Simulation summary

Ga (Cmcm) by r2SCAN -> calculated band gap 0.00 eV [experiment: Ga (Cmce): band gap = 0 eV (a metal, no gap)]
InGaS₃ (R3m), start: HSE06 by G₀W₀@HSE06 with spin-orbit coupling -> calculated band gap 2.45 eV [experiment: InGaS3 (P61): band gap = 2.73 eV (imaging spectroscopic ellipsometry)]
KCuHfSe3 (Cmcm) by HSE06 -> calculated band gap 1.11 eV [experiment: KCuHfSe3 (P21/m): band gap = 1.3 eV (powder, diffuse reflectance)]
Cu₂ZrCl₆ (R3̄) by HSE06 -> calculated band gap 2.98 eV
TaMoPt₄ (Pmmm) by rev-vdW-DF2 -> calculated band gap 0.00 eV
Li3LaSbP (P2/m) by r2SCAN -> calculated band gap 0.48 eV
Tl₃SbS₃ (R3m) by r2SCAN -> calculated band gap 1.78 eV [experiment: band gap = 1.48 eV (direct)]
FeBe₃ (P6₃/mmc) by r2SCAN -> calculated band gap 0.00 eV
BiAsTe2Se (R3m) by HSE06 -> calculated band gap 0.89 eV
CsK₂As₇P₄ (P1) by an optimally tuned hybrid with spin-orbit coupling -> calculated band gap 2.55 eV
Bi(TeO₃)F (P2₁) by G0W0 with spin-orbit coupling -> calculated band gap 4.66 eV
KBiP₂Se₆ (P2₁) by HSE06 -> calculated band gap 2.51 eV